First-principles data

Mo3VSe4Te4 [P3m1, no. 156] was studied in BEEF-vdW (remark: doubtful: the moment doesn't fit the electron count, so bands are partly filled on this k-mesh), where its largest spin moment on one atom equals 0.918 μB. Within hybrid DFT (HSE06), the (110) surface of RbKMnF6 [F-43m] (5.9 Å film) is found to have a largest spin moment on one atom of 2.649 μB. The (010) surface of Hf2Co4Ga3 [C2/m] (6.4 Å film) was studied in DFT (PBEsol) (remark: doubtful), where its largest spin moment on one atom equals 0.222 μB. γ-CuMoO4 [P-1] was studied in r2SCAN+rVV10, where its largest spin moment on one atom equals 0.690 μB. Within AM05, the (100) surface of MgSnFeF6 [C2] (5.3 Å film) is found to have a largest spin moment on one atom of 3.622 μB. PbBi3Fe3TiO12 [P1] was studied in vdW-DF-cx (remark: not the ground state), where its largest spin moment on one atom equals 3.974 μB. Within rVV10+SOC, GdSI [Pmmn] is found to have a largest spin moment on one atom of 6.716 μB and a largest orbital moment on one atom, in size of 0.047 μB. Within TASK, beta-NiB4O7 is found to have a largest spin moment on one atom of 1.737 μB. Within LDA+U, the nickel tungsten oxide NiWO4 [P2/c, no. 13] (remark: not the ground state) is found to have a largest spin moment on one atom of 1.651 μB. When it is measured, the ordered moment is 2.25 μB (for Ni, by neutron diffraction, on a single crystal). Within DFT (r2SCAN), a neutral Bi vacancy in LaNiBi [F-43m] (24-atom cell) is found to have a largest spin moment on one atom of 0.037 μB. Ti3CrN4 [R-3m] was studied in HSEsol, where its largest spin moment on one atom equals 2.392 μB. Within DFT (PBEsol), the barium uranium copper oxide Ba2UCuO6 [I4/m, no. 87] is found to have a largest spin moment on one atom of 0.554 μB. A (110) slab of RhCoZnAl intermetallic [F-43m, no. 216] (d_slab = 6.2 Å) was studied in DFT (r2SCAN), where its largest spin moment on one atom equals 1.654 μB. Within DFT-LDA, a Bi atom occupying a Zn lattice site (site 2 of 3) in zinc molybdenum oxide Zn3Mo2O9 [P21/m, no. 11] (1/6 substitution) (remark: doubtful: differences from other cells or methods may come from unequal k-meshes, smearings or other settings) is found to have a largest spin moment on one atom of 0.796 μB. Within r2SCAN+rVV10, a (001) slab of rubidium vanadium selenide Rb2VSe5 [C2, no. 5] (d_slab = 9.8 Å) (remark: not the ground state) is found to have a largest spin moment on one atom of 0.000 μB. Within DFT (r2SCAN), a Ge atom occupying an As lattice site (site 1 of 2) in barium silver arsenide Ba8AgAs5 [I-4, no. 82] (5% Ge substitution) (remark: doubtful: differences from other cells or methods may come from unequal k-meshes, smearings or other settings) is found to have a largest spin moment on one atom of 0.511 μB. Within EV93, NpSeO5 [P21/m, no. 11] is found to have a largest spin moment on one atom of 1.140 μB. Within vdW-DF2, the niobium nickel selenide NbNi3Se4 [P-43m, no. 215] (remark: doubtful: the moment doesn't fit the electron count, so bands are partly filled on this k-mesh) is found to have a largest spin moment on one atom of 0.404 μB. Within DFT (r2SCAN), a Re atom occupying a Sc lattice site in thortveitite (Sc2Si2O7) (1/8 substitution) (remark: doubtful: two programs disagree under PBEsol) is found to have a largest spin moment on one atom of 1.262 μB. the scandium rhenium oxide Sc6ReO12 [R-3, no. 148] was studied in rMS-RPBEl, where its largest spin moment on one atom equals 0.759 μB. A (001) slab of lithium iron tin oxide LiFeSn2O6 [C2/c, no. 15] (d_slab = 11.0 Å) was studied in DFT (r2SCAN) (remark: not the ground state; doubtful: the result may have an error that comes from the set-up or the analysis), where its largest spin moment on one atom equals 3.986 μB. Within hybrid DFT (HSE06), Sr2Bi2NiTe2O12 [R-3, no. 148] is found to have a largest spin moment on one atom of 1.754 μB. Within hybrid DFT (HSE06), the (010) surface of Sc2V2O7 [C2/m] (8.9 Å film) is found to have a largest spin moment on one atom of 0.800 μB. Ni2VPO7 [Cm, no. 8] was studied in DFT (r2SCAN), where its largest spin moment on one atom equals 1.685 μB.